Simulation summary

PtSSe, atomically thin sheet by HSE06 => calculated maximum gap around the Fermi energy 2.099 eV, calculated HOMO-LUMO energy gap ΔE_HL 2.099 eV
rhombohedral Zr₃Pd₄ (R-3, No. 148), Pt substitutional on Pd (Pt_{Pd}) (site 2 of 3), 1 in 16 by r2SCAN+SOC (remark: doubtful: it includes the strain energy of another functional's geometry) => substitution energy -0.65 eV
trigonal Cd₂ZnSeTe₂ (P3m1, No. 156), Br substitutional on Se (Br_{Se}) (next to 3 Cd and 1 Zn), 1 in 6 by r2SCAN => cell parameter a 4.460 Å, c 21.82 Å, average bond length at the dopant site (4 nearest neighbors) 2.882 Å, relative change in mean atomic volume 1.597 %
TiSbTe (Immm), (100) surface, 11.1 Å film by r2SCAN => surface energy 0.99 J/m2
NiWO4 (P2/c) by r2SCAN (remark: not the ground state) => largest local spin magnetic moment μ_spin 1.677 μB; vs measured: ordered moment = 2.25 μB (single crystal, for Ni, single-crystal neutron diffraction)
trigonal Mg₃Y₃PdAuCu (P3, No. 143), neutral Y on the Mg site (Y_{Mg}), 27-atom cell, from the pure elements by HSE06 (remark: doubtful: it includes the strain energy of another functional's geometry) => E_form 0.63 eV
Co2PtNi2Al5 (P4/mmm), (110) surface, 6.0 Å film by r2SCAN => surface energy 1.98 J/m2
orthorhombic Mo₂Co₃Si₄ (Imm2, No. 44), (100) surface, 7.7 Å film by PBEsol+DMFT => calculated band gap 0.00 eV
monoclinic In₂TeSe (Cm, No. 8), atomically thin sheet, 1 layer by HSE06+D3 => calculated minimum direct energy gap 2.495 eV, reciprocal of the direction-averaged inverse hole effective mass 0.711 mₑ
hexagonal nickel dichloride (P6₃mc, No. 186), Sb substitutional on Ni (Sb_{Ni}), 1 in 18 by rVV10 => net spin magnetization integrated over the cell 33 μB, largest local spin magnetic moment μ_spin 1.486 μB
tetragonal MnPt₄Ni₅ (P4/m, No. 83) by BLYP => DOS within ~0.4 eV of E_F 1.284 states/eV per atom, spin polarization around the Fermi energy -22.06 %, largest local spin magnetic moment μ_spin 3.257 μB
trigonal TiNi₂Si₆ (P-3m1, No. 164), Sc substitutional on Ti (Sc_{Ti}), 1 in 4 by MACE-MPA-0 (machine-learned potential) => substitution energy -0.11 eV
monoclinic CdHg₂S₂Se (C2, No. 5), neutral Cd interstitial (Cdᵢ), 24-atom cell, from the pure elements by SCAN+rVV10 (remark: doubtful: it includes the strain energy of another functional's geometry) => E_form 1.25 eV
TlAlPo2 (I4/mcm), (101) surface, 10.7 Å film by PBEsol => CBM depth below vacuum 3.86 eV
ε-iron monosilicide by HSE06 => calculated maximum gap around the Fermi energy 1.477 eV, calculated HOMO-LUMO energy gap ΔE_HL 1.477 eV; vs measured: band gap = 0.06 eV (ε, B20)
trigonal Cs₂LiRhCl₆ (P-3m1, No. 164), neutral O in an interstitial position (Oᵢ), 30-atom cell by DD-r2SCANH+SOC => calculated maximum gap around the Fermi energy 5.349 eV, calculated HOMO-LUMO energy gap ΔE_HL 5.349 eV
tetragonal Ta₂Ru (I4/mmm, No. 139), (001) surface, 4.8 Å film by r2SCAN+SOC => DOS within ~0.2 eV of E_F 1.246 states/eV per atom
Al2GeSe (I-42d) by HSE06 => calculated maximum gap around the Fermi energy 1.829 eV, calculated HOMO-LUMO energy gap ΔE_HL 1.829 eV
monoclinic HfZr₄Nb₂N₇ (Cm, No. 8), neutral Zr vacancy (V_{Zr}) (site 4 of 4), 42-atom cell, from the pure elements by HSE06 (remark: doubtful: it includes the strain energy of another functional's geometry) => E_form 2.75 eV
tetragonal MgGa₂SnN₄ (I-42m, No. 121), vanadium substitutional on Sn, 1 in 4 by HSE06 (remark: doubtful: it includes the strain energy of another functional's geometry) => substitution energy -2.48 eV
monoclinic TiMoSeTe₃ (C2/m, No. 12) by MACE-MPA-0 (machine-learned potential) (remark: doubtful: it includes the strain energy of another functional's geometry) => formation energy per atom -0.54 eV per atom
tetragonal MgY₅Sc₄ (P4/mmm, No. 123) by LDA => calculated band gap 0.00 eV
AlIn3N4 (Amm2) by M06-SX => calculated band gap 1.61 eV
Ca2MgAu4Ga3 (P-4m2), Cu substituting for Au (site 1 of 3), 1 in 16 by r2SCAN+SOC => DOS within ~0.4 eV of E_F 0.439 states/eV per atom